At the WC level, TaP (space group No. 187) shows a density of states within about 0.2 eV of the Fermi level of 0.152 states/eV per atom and a mean Fermi velocity of 4.021 10⁵ m/s.
According to GGA-PBEsol, Ag6Cu6Sn3Sb (space group Pmm2) (-3% biaxial strain in the (001) plane) has a longest distance from Ag to its first shell of neighbours of 3.271 Å and a strain normal to the (001) plane of 5.068 %.
At the LDA level, alpha-NiS (space group P63/mmc) (-1% uniaxial strain along [1-100]) shows a volume of 12.5 Å³ per atom. In experiments on unstrained NiS (P63/mmc), the volume is 13.60 Å³/atom (diffraction).
At the GGA-PBEsol level, Ru2CoNiPt4 (space group R-3m) (on the lattice of Ru2CoNiAl4) shows a net magnetic moment of 0.33 μB per atom.
According to GGA-PBE, Mg2Cu5 (space group No. 139) ((001) biaxial strain, ε = -1.5%) has a lattice constant a of 3.022 Å, a lattice constant c of 21.36 Å, a density of 6.238 g/cm³, a mean distance to the nearest neighbour of 2.596 Å, a shortest distance from Mg to its first shell of neighbours of 2.712 Å and a longest distance from Mg to its first shell of neighbours of 3.370 Å.
According to PET-OMat-S (machine-learned potential), damiaoite (PtIn2) has a volume of 22.5 Å³ per atom. Experimentally, it has a volume of 21.48 Å³/atom (diffraction).
According to SevenNet-l3i5 (machine-learned potential), Al3Ti2 (space group No. 166) has a lowest optical phonon at the zone centre (negative if imaginary) of 49.95 cm⁻¹.
At the GGA-PBE level, Nb6Ni6C (space group No. 227) shows a lattice constant a of 11.23 Å.
According to GGA-PBEsol, Ga2SbCl (space group R-3m) has a formation energy of -0.18 eV per atom.
At the PET-OMat-S (machine-learned potential) level, CaMgTa2N4 (space group I-4m2) shows a lowest optical phonon at the zone centre (negative if imaginary) of 90.23 cm⁻¹.
At the GGA-PBEsol level, HfTiZr2O8 (space group No. 121) ((001) biaxial strain, ε = +1.5%) (remark: without LO-TO splitting) shows a highest zone-center phonon frequency of 714 cm⁻¹.
At the LDA level, Li2SeO3 (space group No. 9) shows a lowest optical phonon at the zone centre (negative if imaginary) of 83.07 cm⁻¹, a mean electronic relative permittivity of 3.441 and a long-wavelength refractive index (mean over directions) of 1.855.